DFT results

compound	space group	system	theory	remark	result	expt.
Mn₃SnTe₄	R-3m, rhombohedral	-	r2SCAN+rVV10	-	electron effective mass m* 1.02 m0	-
MoB	I41/amd	-	r²SCAN	-	volumetric mass density 8.61 g/cm³; energy above the lowest-energy combination of other phases -107 meV/atom; cohesive energy of the solid 6.44 eV atom⁻¹; N(EF) 0.31 per eV per atom	density 8.77 g/cm³ (tetragonal, X-ray density)
KAu₄In₄	P4₂/nmc, tetragonal	-	r2SCAN+rVV10	-	volume 24.3 Å3/atom	-
Zr₂ZnGa₃Al₂	I4mm, tetragonal	-	r²SCAN	-	volume 17.0 Å3/atom	-
TiMoP	P-62m, hexagonal	-	r²SCAN	-	enthalpy of formation -0.99 eV atom⁻¹	-
Ag2AlBSe4	I-4	-	r2SCAN+rVV10	-	minimum optical phonon frequency at q = 0 20 1/cm; maximum zone-center phonon frequency with LO-TO splitting 562 1/cm	-
TlSbO3	P-31c	-	r²SCAN	-	effective hole mass mh* along the direction of largest mass 1.34 m0; splitting between the top two valence bands at the VBM 1.14 eV; smallest vertical gap to the next band up among states near the conduction band edge 0.00 eV; minimum splitting between the top two valence bands near the VBM 0.64 eV; splitting between the spin-up and spin-down conduction band minima 0.00 eV; absolute VBM offset between spin channels 0.00 eV	-
wurtzite InAs	-	-	r2SCAN+rVV10	-	electron effective mass m* 0.02 m0	InAs (phase not stated): electron mass 0.024 m_e (4.2 K)
NbRhB	Pnma, orthorhombic	-	time-dependent LDA	-	energy loss at the strongest EEL peak by time-dependent density functional theory 24.7 eV	-
La₃GaBr₃	Pm-3m, cubic	-	r²SCAN	-	ħω_p (r²SCAN) 2.37 eV; electrical resistivity of a square nanowire 8 nm wide at 300 K (r2SCAN) 93.0 micro-ohm cm; phonon contribution to the resistivity at 77 K (Ziman formula, r2SCAN meta-GGA) 6.54 micro-ohm cm; r2SCAN relative temperature coefficient of the electron-phonon resistivity, d(ln ρ)/dT, at 300 K 0.35 % per K; Drude mean free time of electrons at 300 K from the r2SCAN functional 24.8 fs; r2SCAN electrical resistivity anisotropy ratio (max/min) 1	-
CaBeGe	P4/nmm, tetragonal	compare: mixture	BEEF-vdW against the same mixture	-	BEEF-vdW energy relative to the mixture of competing phases 85 meV/atom	-
AcGaO	P21/m	wavelength: 1064, thickness: 10	r2SCAN, from the optical spectrum	-	conduction-electron plasma energy 2.65 eV	-
LiTi₂Rh₄In	P4/mmm, tetragonal	-	linear response in r2SCAN	-	electron-phonon coupling constant λ (r2SCAN) 0.09	-
NaLiTa2O6	P42/nmc	-	r²SCAN	-	calculated Eg^dir 3.55 eV; calculated electronic band gap Eg with SOC included 3.35 eV	-
Cs5Ag2Cl4	P4/mmm	-	vdW-DF3-opt2	-	enthalpy of formation -1.54 eV atom⁻¹	-
Zn₂SnAs₂	P-3m1, trigonal	-	r²SCAN	-	net spin moment 0.00 μB/atom	-
TlIn2Cl3	C2/m	-	vdW-DF-cx	-	enthalpy of formation -0.96 eV atom⁻¹	-
ZnSnP₂	Pmc2₁, orthorhombic	-	r²SCAN	-	electron effective mass m* 0.19 m0	-
SnSb	P-3m1	-	rVV10	-	enthalpy of formation -0.01 eV atom⁻¹	-
Li₅NdB₁₆O₂₈	P1, triclinic	-	r2SCAN, at 300 K with vibrations	-	phonon-corrected volume V at 300 K from the r2SCAN meta-GGA 9.79 Å3/atom	-
Ba2LuCuO4	P4/mmm	-	r²SCAN	without LO-TO splitting	highest-frequency Γ mode without LO–TO splitting 704 1/cm	-
KSnSb	P6₃mc, hexagonal	-	r2SCAN+rVV10 with independent particles and HSE06's gap, where absorption reaches 1 per μm	-	photon energy at α = 1 × 10⁴ cm⁻¹ 1.35 eV	-
Te₃Cl₂	P2₁/c, monoclinic	-	r2SCAN+rVV10	-	volume 30.9 Å3/atom	volume 30.26 Å³/atom (diffraction)
KAlSn	P-6m2, hexagonal	-	r²SCAN	-	volume 34.0 Å3/atom	-